First-principles data

| compound | space group | case | functional | remark | result | lab value |
|---|---|---|---|---|---|---|
| Hf2SnO6 | P-3m1 | - | PBE | - | direction-averaged hole mass m_h (harmonic mean) 0.941 m0 | - |
| PbZrO3 | P4mm | -0.75% biaxial strain in the (100) plane | PBE | - | mean atomic volume 15 Å³ per atom | unstrained PbZrO3 (Pbam): volume = 14.25 Å³/atom (300 K, diffraction) |
| beta-Si₃N₄ | - | +1.5% shear strain between [11-20] and [1-100] | PBEsol | - | effective mass of electrons 0.50 m0 | Si3N4 (amorphous): electron mass = 0.5 m_e (film, approximate value) |
| NbTe₂ | - | nanosheet | PBEsol | - | WF 4.7 eV | - |
| rocksalt BaO | Fm3̄m, cubic | - | PBE+D3 | - | bulk modulus K 71 GPa | bulk modulus = 73.97 GPa (rock salt, 296 K, adiabatic, Hill average of single-crystal constants, ultrasonic pulse) |
| Pd3NiSi8 | Cmmm | - | LDA | - | mean atomic volume 15 Å³ per atom | - |
| GeSi₅ | I4̄m2, tetragonal | -0.75% biaxial strain in the (001) plane | PBE | - | length of lattice vector a 3.875 Å; lattice constant c 16.64 Å; crystallographic density D_x 2.832 g/cm3; average nearest-neighbour interatomic distance 2.375 Å; shortest bond length from Si to its first coordination sphere 2.368 Å; distance from Si to its farthest first-shell neighbor 2.408 Å | - |
| Ag₂BrI | C2/m, monoclinic | +2.4% shear strain between [010] and [100] | PBE+D3(BJ) | - | effective mass of electrons 0.18 m0 | - |
| GaInSb₂ | C2/m, monoclinic | - | SevenNet-0 (machine-learned potential) | - | bulk modulus K 39 GPa | - |
| WMoS₂Se₂ | - | nanosheet | PBE | - | ionization potential (IP) 5.5 eV | - |
| B3 AlAs | - | +0.8% biaxial strain in the (110) plane | PBE | doubtful | effective mass of electrons 0.33 m0 | unstrained AlAs (F-43m): electron mass = 0.35 m_e (density-of-states, approximate) |
| Cr₃CoS₄Br₄ | - | nanosheet, +2.4% uniaxial strain along a shortest lattice vector | PBE | - | total magnetic moment per atom 0.8 Bohr magnetons per atom | - |
| MnN | Fm3̄m, cubic | - | WC | not the ground state | near-Fermi-level density of states (DOS, window half-width ≈ 0.2 eV) 0.600 states/eV per atom; Fermi velocity averaged over the Fermi surface 5.121 10⁵ m/s; spin polarization P close to the Fermi level -21.02 %; maximum spin magnetic moment on a single atom 2.486 Bohr magnetons | MnN (theta-MnN, tetragonally distorted NaCl type, I4/mmm): ordered moment = 3.3 μB (for Mn, 300 K, neutron powder diffraction) |
| HfCo6Ge3Si3 | P-6m2 | - | PET-OMat-S (machine-learned potential) | - | elastic stiffness constant C44 92.82 GPa; Poisson's ratio (Hill) 0.254; isotropic aggregate V_P 6.246 km s⁻¹; transverse wave speed c_T in a polycrystalline solid 3.589 km s⁻¹; elastic Debye temperature θ_D 510.6 K | - |
| MnRhGe | P6̄2m, hexagonal | -2% uniaxial strain along [1-100] | SevenNet-l3i5 (machine-learned potential) | - | energy relative to the unstrained structure 2.106 meV atom⁻¹; σ (uniaxial, tension positive) -2.228 GPa | - |
| TaNbP₂ | R3̄m, rhombohedral | - | WC | - | near-Fermi-level density of states (DOS, window half-width ≈ 0.2 eV) 0.740 states/eV per atom | - |
| MoPAs | Cm, monoclinic | - | PBE | - | mean atomic volume 16 Å³ per atom | - |
| PtTe₂ | - | nanosheet | LDA | doubtful | effective mass of electrons 0.36 m0 | - |
| CoPtPdNi | Pm, monoclinic | - | PBE | - | near-Fermi-level density of states (DOS, window half-width ≈ 0.2 eV) 1.220 states/eV per atom; spin polarization P close to the Fermi level -64.63 %; maximum spin magnetic moment on a single atom 1.947 Bohr magnetons | - |
| Zn₄GeSiO₈ | I4̄, tetragonal | +1.2% shear strain between [001] and [100] | LDA | - | effective mass of electrons 0.30 m0 | - |
| AuCu₅Sn₆ | P3̄m1, trigonal | +1.5% uniaxial strain along [0001] | r2SCAN | - | length of lattice vector a 4.162 Å; lattice constant c 15.58 Å; crystallographic density D_x 8.718 g/cm3; average nearest-neighbour interatomic distance 2.635 Å; shortest bond length from Au to its first coordination sphere 2.733 Å; distance from Au to its farthest first-shell neighbor 2.830 Å | - |
| SrAl₂TiO₆ | P3̄m1, trigonal | on the lattice of SrAl2HfO6 | PBE | - | computed min. direct gap 1.047 eV | - |
| TaWMo2 | P2/m | -2% biaxial strain in the (001) plane | EAM (force field) | - | mean atomic volume 16 Å³ per atom | - |
| Hf3NbO8 | P-4m2 | - | SevenNet-0 (machine-learned potential) | - | formation energy from the elements -3.2 eV/atom | - |
| FeCo₉ | P6̄m2, hexagonal | +4.5% uniaxial strain along [1-100] | PBE | - | average transverse strain -1.272 % | - |
| KYHf₂O₆ | Fm3̄m, cubic | - | PBE | without LO-TO splitting | highest Γ-point phonon frequency 867 1/cm | - |
| AlP | - | nanosheet | LDA | without LO-TO splitting | highest Γ-point phonon frequency 541 1/cm | - |
| Na₂Zn | I4/mcm, tetragonal | on the lattice of Na2Au | PBEsol | doubtful | near-Fermi-level density of states (DOS, window half-width ≈ 0.2 eV) 0.399 states/eV per atom | - |
| AgCuIn | Imma, orthorhombic | on the lattice of AgCuHg | PBEsol | - | near-Fermi-level density of states (DOS, window half-width ≈ 0.2 eV) 0.306 states/eV per atom | - |
| PbSnBr4 | C2/m | on the lattice of PbSnCl4 | rev-vdW-DF2 | - | average nearest-neighbour interatomic distance 2.948 Å; average distance from the Br site to its 3 nearest neighbors 2.963 Å | - |
| Mn2PCl | R3m | - | PBE | - | mean atomic volume 18 Å³ per atom | - |
| Cd3PAs | Cmme | - | PET-OMAD-S (machine-learned potential) | - | formation energy from the elements 0.1 eV/atom | - |